{"formula": "Mn4NiC2As", "sg": "P-6m2", "case": "+0.8% biaxial strain in the (11-20) plane", "xc": "GGA-PBEsol", "mean atomic volume [Å³ per atom]": 10.5}
{"formula": "orthorhombic SSbScTe2", "sg": "Imm2", "xc": "GGA-PBEsol", "mean atomic volume [Å³ per atom]": 28.5}
{"formula": "tetragonal BaHgKSb", "sg": "P42/mmc", "xc": "r2SCAN meta-GGA", "mean atomic volume [Å³ per atom]": 36.1}
{"formula": "orthorhombic C3Si3Sn2", "sg": "Amm2", "xc": "SCAN+rVV10", "mean atomic volume [Å³ per atom]": 15.1}
{"formula": "tetragonal MgS2SeSn2", "sg": "I4mm", "xc": "PET-OMAD-S (machine-learned potential)", "mean atomic volume [Å³ per atom]": 23.1}
{"formula": "trigonal MoReS4", "sg": "P-3m1", "case": "P = 1.5 GPa", "xc": "rev-vdW-DF2", "mean atomic volume [Å³ per atom]": 17.2}
{"formula": "Cs2Mg2Zn6As3P3", "sg": "Fmm2", "case": "Fmm2 order with 57% unlike pairs", "xc": "r2SCAN meta-GGA", "mean atomic volume [Å³ per atom]": 23.1}
{"formula": "triclinic C14H10N4O4", "sg": "P-1", "case": "P = 0.5 GPa", "measured": "C14H10N4O4 (P-1) at ambient pressure: volume = 10.53 Å³/atom (298 K, diffraction)", "xc": "HSE06+D3", "mean atomic volume [Å³ per atom]": 10.1}